DFT results

Crystal, Space group, experiment, Method, Formation enthalpy [eV atom⁻¹]
Ba2Co(PO4)2, P21/c, -, r2SCAN+U, -2.84
KAgZrS3, P21/m, -, r2SCAN meta-GGA, -1.38
Rb2ZnSnTe4, I-42m, -, HSE06 hybrid DFT, -0.75
lutetium bismuth oxide (LuBiO₄), "P4/nbm, no. 125", -, r2SCANh, -2.16
intermetallic Ti₅TaCo₄, "P4/mmm, no. 123", -, r2SCAN meta-GGA, -0.31
pyrochlore samarium stannate, -, formation enthalpy = -2.882 eV/atom (drop solution calorimetry with the oxides' enthalpies), r2SCAN meta-GGA, -2.83
intermetallic Fe₂Ni₂Ga, "R3̄m, no. 166", -, r2SCAN meta-GGA, -0.16
tantalum nickel silicide (Ta₂NiSi₂), "C2/m, no. 12", -, r2SCAN meta-GGA, -0.66